mBEEF predicts that Ga3Au4MgCa2 in No. 115 has a DOS near EF (about ±0.4 eV) of 0.421 states/eV per atom.

r²SCAN predicts that a (010) slab of PdPtMo in No. 44 (9.8 Å thick film) has a specific surface energy of 2.76 J m-2.

HSE06 gives PtNiRh3Ir2 in No. 2 a cell volume per atom of 13.5 Å^3/atom.

OFR2 predicts that a (11-20) slab of Zn4MgS4Te in No. 160 (3.9 Å thick film) has a conduction band minimum below the vacuum level of 2.93 eV.

N12 gives a nanosheet of ReWS3Se (remark: doubtful) an electron work function of 4.19 eV.

HSE06 gives a (0001) slab of Ni3Ge2 in No. 166 (12.2 Å thick film) an electron work function of 4.72 eV.

HSE06 gives a (010) slab of SnZrO4 in No. 15 (10.6 Å thick film) a conduction band minimum below the vacuum level of 3.92 eV.

r²SCAN predicts that a (100) slab of orthorhombic yttrium nickelate perovskite (5.5 Å thick film) has a net magnetic moment μ of 0.20 μB per atom.

rev-vdW-DF2 predicts that GaFeMo in No. 189 (remark: doubtful: the average over energy may be far from the value at the Fermi level itself, and can even change the other way) has a DOS near EF (about ±0.4 eV) of 0.586 states/eV per atom.

PBEsol gives Pb5GaSTe5 in No. 1 (dopants close together) a lattice parameter a of 8.835 Å, a unit-cell edge length b of 8.917 Å, a c-axis lattice parameter of 11.70 Å and a shortest Ga–Ga distance of 4.039 Å.

LDA gives a (11-20) slab of AlInBP3 in No. 156 (9.3 Å thick film) (remark: doubtful: it includes the strain energy of another functional's geometry) a specific surface energy of 0.54 J m-2.

HSEsol gives a (001) slab of Au3Pd2La2 in No. 12 (20.1 Å thick film) a DOS near EF (about ±0.2 eV) of 0.345 states/eV per atom.

HSE06+D3 gives a nanosheet of HgTeCl in No. 2 (1 layer thick) a calculated bandgap of 2.05 eV.

PBEsol predicts that a (110) slab of Fe3Ta2La in No. 123 (10.7 Å thick film) has an electron work function of 3.54 eV.

r²SCAN gives a neutral W-on-Mn antisite in VWMoMn in F-43m (32-atom cell) (remark: doubtful) an average outward breathing displacement of the defect's nearest neighbours of 0.020 Å and a largest displacement magnitude among host-lattice atoms of 0.026 Å.

r²SCAN gives the (11-20) surface of Cd2Zn2S3Se in R3m (8.0 Å film) an ionization potential of 6.18 eV.

PBEsol predicts that a (110) slab of Ir5VNb4 in No. 123 (8.0 Å thick film) has an electron work function of 4.68 eV.

PBEsol predicts that Co4RhTi5 in No. 123 (remark: doubtful) has a DOS near EF (about ±0.2 eV) of 1.099 states/eV per atom.

PBEsol+SOC gives a Zn atom occupying a Co lattice site in Co2CsSe2 in No. 139 (dopant: Zn, 25%) a DOS near EF (about ±0.4 eV) of 0.683 states/eV per atom.

PBEsol predicts that a (11-20) slab of NaCsPH in No. 156 (15.2 Å thick film) has a conduction band minimum below the vacuum level of 2.04 eV.

WC gives Ag2GeS3 in Cmc21 a calculated widest DOS gap near the Fermi level EF of 0.610 eV and a calculated E_LUMO − E_HOMO of 0.610 eV. In the lab, it shows a band gap of 1.98 eV (optical absorption edge).

HSE06 predicts that Sb substituting for As (site 3 of 4) in In2Ga2Al3As7 in Cm (1 in 14) (remark: doubtful: it includes the strain energy of another functional's geometry) has a substitution energy of 0.79 eV.

PBEsol predicts that AuPd5 in No. 12 has a cell volume per atom of 14.9 Å^3/atom.

PBEsol predicts that a neutral Sn-on-Cd antisite in Ag2CdSnSe4 in Pm (32-atom cell) has a calculated widest DOS gap near the Fermi level EF of 0.483 eV and a calculated E_LUMO − E_HOMO of 0.483 eV.

PBEsol predicts that the (100) surface of NdRh2B2C in I4/mmm (3.8 Å film) has an electron work function of 3.96 eV.

LC-ωPBE gives Zn4STe3 in R3m a calculated widest DOS gap near the Fermi level EF of 5.895 eV and a calculated E_LUMO − E_HOMO of 5.895 eV.

r²SCAN predicts that a (10-11) slab of Sn2Ag4Se5 in No. 166 (3.6 Å thick film) has an average nearest-neighbor distance of 2.560 Å, a vertical distance between the film's topmost and bottommost nuclei of 2.054 Å and a shortest nearest-neighbor distance of 2.475 Å.

PET-OMAD-S (machine-learned potential) predicts that HgCd5Te6 in No. 157 has a Hill-averaged shear modulus GH of 12.64 GPa, a VRH Young's modulus of 34.33 GPa, an ω_max(Γ) of the simulation cell of 153.9 cm⁻¹, a ΔH_mix relative to HgTe (P63mc) and CdTe (P63mc) of 1.715 meV per atom, a Poisson's ratio (Hill) of 0.358 and a polycrystalline longitudinal elastic wave velocity vl of 3.044 km s⁻¹.

PBEsol gives a (11-20) slab of AlFe4VSi2 in No. 166 (3.9 Å thick film) (remark: doubtful) a largest local magnetic moment (spin contribution) of 1.580 Bohr magnetons.

PBEsol predicts that Co12MoTaTi2 in No. 42 has a cell volume per atom of 11.3 Å^3/atom.

PBEsol+DMFT gives AlFe2Ge in No. 225 a largest lasting magnetic moment of any d shell in the paramagnetic regime of 0.249 Bohr magnetons and a maximum short-time (τ = 0) d-shell moment of 1.632 Bohr magnetons.

r²SCAN predicts that a (100) slab of WSi2C3 in No. 119 (7.8 Å thick film) has an electron work function of 4.94 eV.